r²SCAN+rVV10 run on Cs2Cd3SnSe6 [C2/c] finished: volume = 33 Å³ per atom
DFT-r2SCAN run on B32 LiAl finished: volume = 16 Å³ per atom
r²SCAN+U run on CuPd3O6 [Cmmm] finished: volume = 11 Å³ per atom
DFT-r2SCAN run on Tl2Ba2Mg11Sb2F34 [P-1] finished: volume = 13 Å³ per atom
DFT-r2SCAN run on Y4O4S3 [Amm2] finished: volume = 17 Å³ per atom
DFT (LDA) run on Pd3Bi2 [P-6m2] finished: volume = 20 Å³ per atom
DFT-r2SCAN run on NdAg3As [P2_1/m], spin-restricted finished: volume = 21 Å³ per atom
DFT-PBEsol run on Y2AlSi [Amm2] finished: volume = 23 Å³ per atom
r²SCAN+rVV10 run on K2AgGaAs2 [Ibam] finished: volume = 25 Å³ per atom
DFT-r2SCAN run on Al6TeO12 [R-3] finished: volume = 9 Å³ per atom
r²SCAN+rVV10 run on CuCdSnGeSiAs5 [P1] finished: volume = 24 Å³ per atom
DFT-HSE06 run on La2ZnTiO6 [P2_1/c] finished: volume = 12 Å³ per atom; vs observed: volume = 12.33 Å³/atom (diffraction)